Calculations on Sr6SiGeO2 in Imm2 (at 1 GPa) with revPBE0 yield a calculated Eg of 1.26 eV.
Experiment gives unstrained TiCoSb (half-Heusler, F-43m) a highest zone-centre phonon of 264 cm⁻¹ (300 K, Raman spectroscopy). With DFT-PBEsol, we obtain for half-Heusler titanium cobalt antimonide (+1.5% isotropic strain within the (001) plane) (remark: without LO-TO splitting) a highest phonon wavenumber at q = 0 (without LO–TO splitting) of 261 cm-1.
Calculations on orthorhombic intermetallic Hf3Co6AlIn2 in Immm, no. 71 with MACE-MPA-0 (machine-learned potential) yield a GH of 79.61 GPa, an E_VRH of 206.3 GPa, a highest phonon frequency at q = 0 for the cell used in the calculation of 300.4 cm-1, a ΔE_mix vs. Fm-3m HfCo2Al and Fm-3m HfCo2In of 7.538 meV atom⁻¹, a Poisson's ratio (Voigt–Reuss–Hill average) of 0.296 and a longitudinal sound velocity vl (polycrystalline) of 5.020 km/s.
Calculations on rhombohedral BeHg6Se5Te2 in R3m, no. 160 with DFT-PBEsol yield an elastic stiffness c44 of 13.79 GPa, a Poisson's ratio (Voigt–Reuss–Hill average) of 0.362, a longitudinal sound velocity vl (polycrystalline) of 3.027 km/s, an aggregate shear-wave velocity VS of 1.407 km/s and a θD from the mean sound velocity of 154.3 K.
Calculations on CuAlSeS in Pm with optPBE-vdW (remark: doubtful) yield a mh* (harmonic average over directions) of 1.046 mₑ.
With DFT (r2SCAN), we obtain for Ba6InGaO10 in I-42m (+1.5% biaxial strain in the (001) plane) a strain perpendicular to the (001) plane of -1.293 %.
With DFT (r2SCAN), we obtain for hexagonal tantalum niobium nitride (Ta2NbN3) in P-62c, no. 190 a unit cell dimension a of 5.209 Å, a c-axis length of 5.824 Å, a crystal density of 12.06 g/cc and a mean nearest-neighbour distance of 2.079 Å.
Calculations on tetragonal intermetallic Ru4RhAl5 in P4/mmm, no. 123 with DFT (r2SCAN) yield a phonon resistivity ρph perpendicular to c at room temperature of 7.866 micro-ohm cm, a phonon-limited electrical resistivity ρc at room temperature of 12.43 micro-ohm cm, an electron-phonon interaction constant lambda of 0.347 and an electron mean free path at room temperature of 9.695 nm.
In experiments on SrO (Fm-3m), the bulk modulus is 91.2 GPa. With DFT (r2SCAN), we obtain for rock salt strontia in Fm-3m, no. 225 a B0 of 94 GPa.
Calculations on Zr3TaC2N2 in R-3m (+1.5% biaxial strain in the (0001) plane) with DFT (r2SCAN) yield a unit cell dimension a of 3.290 Å, a c-axis length of 31.43 Å, a crystal density of 8.566 g/cc, a mean nearest-neighbour distance of 2.290 Å, a shortest bond length from C to its first coordination sphere of 2.271 Å and a longest C bond length in the first coordination shell of 2.310 Å.
Calculations on hexagonal intermetallic SrHgSn in P6_3mc, no. 186 (-2% uniaxial strain parallel to [0001]) with hybrid DFT (HSE06) yield a cell volume per atom of 28.8 Å^3/atom.
Calculations on Cs2MnCl5Br in I4mm with MACE-MPA-0 (machine-learned potential) yield a heat of formation of -1.56 eV per atom.
Calculations on InMnGaF6 in P312 (+3% biaxial strain in the (0001) plane, other dimensions held) with evGW0@r²SCAN yield a calculated Eg of 7.02 eV.
With DFT-PBEsol, we obtain for SrPdAs in I41md an electronic DOS in a window of about ±0.4 eV centered on the Fermi energy of 0.432 states/eV per atom and a highest phonon frequency at q = 0 for the cell used in the calculation of 222.5 cm-1.
Calculations on tetragonal AgAlCl4 (silver tetrachloroaluminate) in I-4, no. 82 with DFT (r2SCAN) yield a calculated Eg of 4.19 eV.
With MS2, we obtain for MgCd3S4 in P-43m (-2.4% biaxial strain in the (001) plane) a cell volume per atom of 24.3 Å^3/atom.